Computed values

According to HSE06@PBE, orthorhombic MgGeN2 (-0.75% uniaxial strain along [001]) has a calculated band gap of 4.1 eV. In the lab, MgGeN2 (Pna21) shows a band gap of 4.28 eV (film, optical transmittance).
According to DFT (PBE), L21 InAu2Lu has a DOS near EF (about ±0.2 eV) of 0.416 states/eV per atom and a mean carrier speed at the Fermi energy of 9.083 10⁵ m/s.
According to CHGNet 0.3.0 (machine-learned potential), Ti3HfO8 (C222, No. 21) (+3% biaxial strain in the (100) plane) has a total energy per atom referenced to zero strain of 11.31 meV per atom and an average in-plane stress (tensile positive) of 5.043 GPa.
According to DFT (PBE), AgYOTe (P3m1, No. 156) has a DOS near EF (about ±0.2 eV) of 0.286 states/eV per atom and a mean carrier speed at the Fermi energy of 2.992 10⁵ m/s.
At the r2SCAN meta-GGA level, Al2Ba (Fd-3m, No. 227) shows a length of lattice vector a of 8.511 Å, a density of 4.122 g/cm³ and an average nearest-neighbor distance ⟨dNN⟩ of 3.182 Å. As measured, Al2Ba (Fd-3m) has a = 8.702 Å.
According to r2SCAN meta-GGA, NbTi3N4 (Pm-3m, No. 221) has a ΔHf of -1.7 eV/atom.
At the PBEsol+D3 level, Zn2MgO3 (Cmc21, No. 36) (Cmc21 order with 33% unlike pairs) (remark: doubtful: it includes the strain energy of another functional's geometry) shows a ΔHf of -1.9 eV/atom.
At the DFT (PBEsol) level, ZrAl2BaO6 (R32, No. 155) (at 4 GPa) shows a length of lattice vector a of 5.300 Å, a c of 12.96 Å, a density of 5.980 g/cm³, an average nearest-neighbor distance ⟨dNN⟩ of 1.978 Å, a minimum first-shell distance around Ba of 2.469 Å and a maximum first-shell bond length around barium of 2.831 Å.
At the r2SCAN meta-GGA level, alpha-SnCN2H5I3 (Amm2, No. 38) (-1.5% uniaxial strain along [010]) shows a harmonic mean of the directional hole effective masses of 0.119 m_0, a total energy per atom referenced to zero strain of 0.302 meV per atom and a uniaxial stress σ (positive in tension) of -0.014 GPa.
According to PET-OMat-S (machine-learned potential), Ta2N (P-31m, No. 162) (-1.2% uniaxial strain along [0001]) has a total energy per atom referenced to zero strain of 1.760 meV per atom and a uniaxial stress σ (positive in tension) of -3.391 GPa.
At the rev-vdW-DF2 level, Ge4SSe3 (Pm, No. 6) (at 4 GPa) shows a maximum first-shell bond length around germanium of 2.590 Å and a relative volume change of -9.418 %.
At the DFT-LDA level, NiAs-type NiSe (+1% biaxial strain in the (11-20) plane) shows a DOS near EF (about ±0.2 eV) of 0.598 states/eV per atom, a total energy per atom referenced to zero strain of 1.363 meV per atom and an average in-plane stress (tensile positive) of 1.635 GPa.